Computed values

PET-OMat-S+D3(BJ) (machine-learned potential) gives hexagonal Ga2TeSe [No. 187] a wavenumber of the lowest-lying optical phonon at the Brillouin zone centre (negative if imaginary) of 18.75 1/cm.
MACE-MPA-0 (machine-learned potential) gives trigonal Al3CuNiRu [No. 156] a wavenumber of the lowest-lying optical phonon at the Brillouin zone centre (negative if imaginary) of 115.2 1/cm.
PET-OMAD-S+D3(BJ) (machine-learned potential) predicts that Y2In3Al2N7 [R3m] has a wavenumber of the lowest-lying optical phonon at the Brillouin zone centre (negative if imaginary) of 60.99 1/cm.
DFT (PBEsol) predicts that anatase-type ZrO2 [I41/amd] (-1.5% uniaxial strain along [001]) has a wavenumber of the lowest-lying optical phonon at the Brillouin zone centre (negative if imaginary) of 131.6 1/cm, a one-third of the trace of the high-frequency dielectric tensor of 4.485, a polarization-averaged long-wavelength refractive index of 2.118 and a birefringence (ne − no) of -0.048. In experiments on unstrained ZrO2 (baddeleyite, P21/c), the size of the birefringence is 0.07 (greatest minus least index). In experiments on unstrained ZrO2 (phase not stated), the electronic permittivity is 4.8 (from refractive index squared) and the refractive index is 2.13.
DFT (LDA) gives cubic Ta4GeC3 [No. 215] a wavenumber of the lowest-lying optical phonon at the Brillouin zone centre (negative if imaginary) of 96.46 1/cm.
DFT (PBEsol) predicts that rutile GeO2 [No. 136] (+0.75% uniaxial strain along [001]) has a wavenumber of the lowest-lying optical phonon at the Brillouin zone centre (negative if imaginary) of 153.4 1/cm, a one-third of the trace of the high-frequency dielectric tensor of 4.443 and a polarization-averaged long-wavelength refractive index of 2.108. Experiment gives unstrained GeO2 (P42/mnm) an electronic permittivity of 4.1 (in the basal plane). Experiment gives unstrained GeO2 (crystalline, 6-coordinated Ge, P42/mnm) a refractive index of 2.016 (at 589 nm, mean over crystal directions if anisotropic).
PET-MAD-S 1.6 (machine-learned potential) gives MgReN2 [P63/mmc] a wavenumber of the lowest-lying optical phonon at the Brillouin zone centre (negative if imaginary) of 83.56 1/cm.
DFT (PBEsol) predicts that rhombohedral AgNaClBr [No. 160] has a wavenumber of the lowest-lying optical phonon at the Brillouin zone centre (negative if imaginary) of 72.78 1/cm, a one-third of the trace of the high-frequency dielectric tensor of 3.871, a polarization-averaged long-wavelength refractive index of 1.968 and a birefringence (ne − no) of -0.095.
PET-OMat-S (machine-learned potential) gives tetragonal AlVMo [No. 107] a wavenumber of the lowest-lying optical phonon at the Brillouin zone centre (negative if imaginary) of 191.5 1/cm.
DFT (PBEsol) gives trigonal CuAl2 [No. 164] (+0.5% uniaxial strain along [1-100]) a wavenumber of the lowest-lying optical phonon at the Brillouin zone centre (negative if imaginary) of 159.4 1/cm.
Tersoff (force field) gives orthorhombic SiGe [No. 51] (-0.5% biaxial strain in the (001) plane) a wavenumber of the lowest-lying optical phonon at the Brillouin zone centre (negative if imaginary) of 181.2 1/cm.
SevenNet-0 (machine-learned potential) predicts that monoclinic NbLiO2S [No. 9] has a wavenumber of the lowest-lying optical phonon at the Brillouin zone centre (negative if imaginary) of 40.82 1/cm.
MACE-MPA-0 (machine-learned potential) gives tetragonal PbInO2 [No. 123] a wavenumber of the lowest-lying optical phonon at the Brillouin zone centre (negative if imaginary) of -240.9 1/cm.
PET-OMat-S (machine-learned potential) gives trigonal Ga3Bi2InN6 [No. 157] a wavenumber of the lowest-lying optical phonon at the Brillouin zone centre (negative if imaginary) of 67.31 1/cm.
MACE-MPA-0 (machine-learned potential) gives a 2D sheet of GeSe (remark: doubtful: it relaxed to a cell whose proportions differ from the given one's by over 8%) a wavenumber of the lowest-lying optical phonon at the Brillouin zone centre (negative if imaginary) of 68.30 1/cm.
PBEsol+U gives Zn2SeTe [P3m1] a wavenumber of the lowest-lying optical phonon at the Brillouin zone centre (negative if imaginary) of 42.93 1/cm.
DFT (PBEsol) predicts that In2Ga2NAs3 [Pm] has a wavenumber of the lowest-lying optical phonon at the Brillouin zone centre (negative if imaginary) of 42.03 1/cm.
DFT (PBE) predicts that SrZnOTe [Cmcm] has a wavenumber of the lowest-lying optical phonon at the Brillouin zone centre (negative if imaginary) of -202.9 1/cm.
DFT (PBEsol) gives rhombohedral Sn3ZrS8 [No. 166] (+1.5% biaxial strain in the (0001) plane) a wavenumber of the lowest-lying optical phonon at the Brillouin zone centre (negative if imaginary) of -28.25 1/cm.
DFT (LDA) predicts that cubic BaHF [No. 216] has a wavenumber of the lowest-lying optical phonon at the Brillouin zone centre (negative if imaginary) of 196.8 1/cm, a one-third of the trace of the high-frequency dielectric tensor of 3.031, a polarization-averaged long-wavelength refractive index of 1.741 and a birefringence (ne − no) of 0.000.
rigid-ion Morse (force field) predicts that cubic SnBaO3 [No. 221] (-0.5% uniaxial strain along [111]) has a wavenumber of the lowest-lying optical phonon at the Brillouin zone centre (negative if imaginary) of 140.1 1/cm.
MACE-MPA-0 (machine-learned potential) gives trigonal Sn6Cu2Ni3Co [No. 164] a wavenumber of the lowest-lying optical phonon at the Brillouin zone centre (negative if imaginary) of 50.04 1/cm.
MACE-MPA-0 (machine-learned potential) predicts that rhombohedral In2ScYN4 [No. 166] has a wavenumber of the lowest-lying optical phonon at the Brillouin zone centre (negative if imaginary) of 67.41 1/cm.
PET-OMat-S (machine-learned potential) predicts that tetragonal Al2LuYO6 [No. 121] (at 15 GPa) has a wavenumber of the lowest-lying optical phonon at the Brillouin zone centre (negative if imaginary) of -188.8 1/cm.